| crystal | space group | functional | calculated band gap Eg [eV] | experimental value |
|---|---|---|---|---|
| NiSiTeO6 | P312 | HSE06 | 4.79 | - |
| GaInN2 | P-4m2 | r2SCAN | 0.38 | In0.5Ga0.5N (alloy, wurtzite, P63mc): band gap 1.75 eV (film, 295 K, optical absorption) |
| SnCs2GeBr6 | R3 | HSE06 with spin-orbit coupling | 0.82 | SnCs2GeBr6 (alloy, Pm-3m): band gap 1.9 eV (diffuse reflectance) |
| Nb3CsO8 | P-1 | HSE06 | 4.05 | - |
| Cu2Zn2Ge3I12 | P-1 | HSE06 | 2.65 | - |
| ZrSrGeO5 | C2/c | r2SCAN | 4.35 | - |
| InAgSi2O6 | C2/c | HSE06 | 3.73 | - |
| L10 PdMn | P4/mmm | r2SCAN | 0.00 | - |
| TlBi2In3S9 | P21/m | HSE06+D3 | 2.29 | - |
| EuGa14SiAs16 | I-42m | HSE06 | 0.71 | - |
| Cu9Sr9KP9 | R3m | HSE06 | 0.00 | - |
| Sn2GeO6 | P21/c | DD-r²SCANH with spin-orbit coupling | 4.20 | - |
| AgInTe2 | I-42d | G0W0 with spin-orbit coupling | 0.78 | band gap 1.04 eV |
| Ag4CsI5 | P213 | r²SCAN+rVV10 | 2.30 | - |
| Al2MgGeP4 | I-4 | HSE06 | 1.97 | - |
| litidionite (CuNaKSi4O10) | - | HSE06 | 4.51 | - |